First-principles data

crystal	space group	case	experiment	theory	result
Au4AgCu2Sn5	P3m1	neutral Au vacancy (site 4 of 4), 36-atom cell, from the pure elements	-	r2SCAN	E_f 0.76 eV
YTlSeTe	P-6m2	(11-20) face, t_film = 10.5 Å	-	HSEsol	calculated smallest valence-to-conduction band gap at the same k-point 1.998 eV
strontium platinum palladium silicide (Sr2PtPd3Si4)	C222	substitutional silver on the palladium site (AgPd) (4-fold site), 1 of 9 replaced	-	PBEsol	near-Fermi-level density of states (DOS, window half-width ≈ 0.4 eV) 0.466 states/eV per atom
zirconium nickel germanide (ZrNiGe)	Pnma	(100) face, t_film = 9.8 Å	-	PBEsol	surface energy per unit area 2.38 J/m^2
Co-Pt-Cu compound CoPt2Cu2	R-3m	-	-	MACE-MPA-0 (machine-learned potential)	elastic tensor component C44 69.62 GPa; Poisson's ratio (Voigt–Reuss–Hill average) 0.321; longitudinal wave velocity of the polycrystalline aggregate 4.696 km/s; isotropic aggregate V_S 2.410 km/s; elastic Debye temperature θ_D 336.1 K
ordered V2In0.5Al0.5C	P-6m2	(11-20) face, t_film = 5.9 Å	-	r2SCAN	nearest-neighbor distance averaged over all atoms 2.142 Å; film thickness (nucleus to nucleus) 4.845 Å; shortest interatomic distance d_min 1.897 Å
Fe7Co	P4/mmm	-	-	LDA	near-Fermi-level density of states (DOS, window half-width ≈ 0.4 eV) 0.998 states/eV per atom; spin polarization near the Fermi level 12.25 %; maximum atom-resolved spin moment 2.261 μ_B
Mg4HgPbSe4Te2	Cm	-	-	PBEsol	modulus of rigidity (Hill average) 9.60 GPa; polycrystalline Young's modulus (Hill) 26.65 GPa; highest phonon frequency at q = 0 for the cell used in the calculation 294.1 cm^-1; ΔE_mix vs. Cmc21 Mg2PbSe2Te and Cmc21 Mg2HgSe2Te 14.92 meV/atom; Poisson's ratio (Voigt–Reuss–Hill average) 0.389; longitudinal wave velocity of the polycrystalline aggregate 3.275 km/s
mercury zinc telluride (Hg2ZnTe3)	Cc	-	-	HSE06	average volume per atom 33.0 Å³/atom
cesium beryllium phosphide (Cs4BeP2)	R-3m	-	-	HLE16	calculated smallest valence-to-conduction band gap at the same k-point 2.450 eV
Pd6InSb	P4/mmm	neutral In-on-Sb antisite, 32-atom cell, from the pure elements	-	r2SCAN	E_f -0.10 eV
yttrium scandium nitride (YSc2N3)	P-3m1	-	-	vdW-DF	near-Fermi-level density of states (DOS, window half-width ≈ 0.4 eV) 0.031 states/eV per atom
barium gallium oxide (BaGa4O7)	Pmn2_1	substitutional cadmium on the gallium site (CdGa) (site 1 of 2), 1 of 16 replaced	-	r2SCAN+rVV10	energy of substitution 4.68 eV
Ba2CaB2Se2S4	P-1	-	-	PBEsol	formation energy from the elements -1.32 eV atom⁻¹
RbScSe2O6	P6_3mc	-	a = 5.593, c = 12.233 Å (298 K, diffraction)	HSE06	length of lattice vector a 5.609 Å; lattice constant c 12.69 Å
SrClBr	Pm	neutral strontium monovacancy (VSr) (next to 4 Br and 3 Cl), 24-site supercell	-	r2SCAN	average outward relaxation of the first-neighbor shell around the defect -0.170 Å; greatest distance moved by any host atom 2.341 Å
magnesium nickel oxide (Mg2NiO3)	P-3m1	(11-20) face, t_film = 6.0 Å	-	r2SCAN+rVV10	EA 3.40 eV
Ti6CuGa2	P-62m	neutral Ti vacancy (12-fold site), 27-atom cell, from the pure elements	-	PBEsol	E_f 2.41 eV
hcp silver	-	niobium on a lattice site (NbAg), doped with 6.25% niobium	-	WC	near-Fermi-level density of states (DOS, window half-width ≈ 0.4 eV) 0.419 states/eV per atom
HfPtPd2	P4/mmm	-	-	PBEsol	bulk modulus B_0 222 GPa
Mg-Au-Ga compound Mg6AuGa	I4/mmm	-	-	HSE06	calculated E_g 0.00 eV
NiCu8Ga6	R-3	(10-11) surface, 11.0 Å film	-	PBEsol	near-Fermi-level density of states (DOS, window half-width ≈ 0.2 eV) 0.346 states/eV per atom
Tl3AsS3	R3m	substitutional tin on the arsenic site (SnAs), biaxial ε_∥ = +1.6% on (0001), doping level 1/4	-	PBEsol	length of lattice vector a 9.598 Å; lattice constant c 6.879 Å; mean distance between the dopant and its 3 nearest neighbours 2.455 Å; change in cell volume per atom 0.458 %
Sb2Si2O7	C2/m	-	-	HSE06	mean interatomic distance between antimony and its 6 nearest neighbouring atoms 2.338 Å